Within DFT-r2SCAN, AgCuAl$_{2}$ (space group R3m) (remark: doubtful) is found to have an avg. Fermi velocity v$_{F}$ of 8.527 10⁵ m/s.
As measured, MnTe (P63/mmc) has an ordered moment of 4.62 μB (for Mn, at 2 K, by neutron diffraction, on a single crystal). MnTe (space group P6$_{3}$/mmc) was studied in DFT-PBEsol, where its avg. Fermi velocity v$_{F}$ equals 3.194 10⁵ m/s and its maximum local spin moment equals 3.577 Bohr magnetons.
Within DFT-PBEsol, KLaH$_{2}$ (space group P-3m1) is found to have an avg. Fermi velocity v$_{F}$ of 2.781 10⁵ m/s.
Within DFT-PBE, L12 PtFe$_{3}$ (space group Pm-3m) (remark: doubtful) is found to have an avg. Fermi velocity v$_{F}$ of 3.090 10⁵ m/s.
SiAl2 (space group P-3m1) (on the lattice of GaAl2) was studied in SCAN (remark: doubtful), where its avg. Fermi velocity v$_{F}$ equals 13.11 10⁵ m/s.
AgSbTe$_{2}$ (space group R-3m) was studied in PBEsol+SOC (remark: doubtful), where its avg. Fermi velocity v$_{F}$ equals 6.318 10⁵ m/s.
PdPtPI (space group P3m1) was studied in DFT-PBE (remark: doubtful), where its avg. Fermi velocity v$_{F}$ equals 2.967 10⁵ m/s.
YbGeP2 (space group P3m1) (at 2 GPa) was studied in DFT (LDA), where its avg. Fermi velocity v$_{F}$ equals 1.512 10⁵ m/s.
Within SCAN, TaVN$_{2}$ (space group P4/mmm) is found to have an avg. Fermi velocity v$_{F}$ of 5.080 10⁵ m/s.
ordered In$_{0.5}$Ga$_{0.5}$ (space group R-3m) was studied in rSCAN, where its avg. Fermi velocity v$_{F}$ equals 14.79 10⁵ m/s.
CoRuAl2 (space group Fm-3m) was studied in DFT-PBEsol, where its avg. Fermi velocity v$_{F}$ equals 4.580 10⁵ m/s.
Within vdW-DF, HgGeN$_{2}$ (space group P-6m2) (at the lattice parameters of HgSiN$_{2}$) is found to have an avg. Fermi velocity v$_{F}$ of 3.088 10⁵ m/s.
β-brass (CuZn) (space group Pm-3m) was studied in optB86b-vdW (remark: doubtful), where its avg. Fermi velocity v$_{F}$ equals 13.59 10⁵ m/s.
Within DFT-PBE, TaWC2 (space group R-3m) (+2.4% uniaxial strain along [1-100]) is found to have an avg. Fermi velocity v$_{F}$ of 6.968 10⁵ m/s, a strain energy E$_{s}$ of 8.524 meV per atom and a σ (uniaxial, tension positive) of 10.24 GPa.
hcp Cd (space group P63/mmc) (+1% biaxial strain in the (0001) plane) was studied in AM05, where its avg. Fermi velocity v$_{F}$ equals 12.35 10⁵ m/s.
PtTe$_{2}$ (space group P-3m1) ((10-10) biaxial strain, ε = +2%) was studied in rev-vdW-DF2 (remark: doubtful), where its avg. Fermi velocity v$_{F}$ equals 4.908 10⁵ m/s.
CuCd (space group Pm-3m) was studied in r2SCAN+rVV10 (remark: doubtful), where its avg. Fermi velocity v$_{F}$ equals 13.93 10⁵ m/s.
Within DFT-PBEsol, WRe$_{3}$ (space group P4/mmm) (remark: doubtful) is found to have an avg. Fermi velocity v$_{F}$ of 6.396 10⁵ m/s.
ordered Ta$_{0.5}$Nb$_{0.5}$P (space group P3m1) was studied in DFT-r2SCAN, where its avg. Fermi velocity v$_{F}$ equals 2.231 10⁵ m/s.
Au$_{2}$PdIn (space group P3m1) was studied in DFT-PBEsol (remark: doubtful), where its avg. Fermi velocity v$_{F}$ equals 7.472 10⁵ m/s.
δ′-NbN was studied in RPBE (remark: doubtful), where its avg. Fermi velocity v$_{F}$ equals 4.241 10⁵ m/s.
Within revTPSS, WAl2 (space group Fm-3m) (on the lattice of TaAl2) is found to have an avg. Fermi velocity v$_{F}$ of 3.553 10⁵ m/s.
Cu3Au-type TiPt$_{3}$ was studied in optB88-vdW, where its avg. Fermi velocity v$_{F}$ equals 2.510 10⁵ m/s, its G$_{Hill}$ equals 106.7 GPa, its polycrystalline Young's modulus (Hill) equals 278.4 GPa, its C11 equals 336.8 GPa, its C12 equals 187.3 GPa and its C44 equals 135.5 GPa.
4H-Ag (space group P63/mmc) was studied in DFT-r2SCAN (remark: doubtful), where its avg. Fermi velocity v$_{F}$ equals 13.53 10⁵ m/s.